First-principles data

HSE06 run on palmierite-type Ba3V2O8, ε_biax = +1% in the (0001) plane finished: calculated direct band gap = 5.594 eV, E(ε) − E(0) = 1.023 meV atom⁻¹, mean in-plane stress (negative in compression) = 1.185 GPa [experiment: unstrained Ba3V2O8 (R-3m): band gap 3.57 eV (powder, UV-vis diffuse reflectance)]
r2SCAN+D4 run on Mg2HgZn2Se5 (I-4m2) finished: calculated direct band gap = 1.404 eV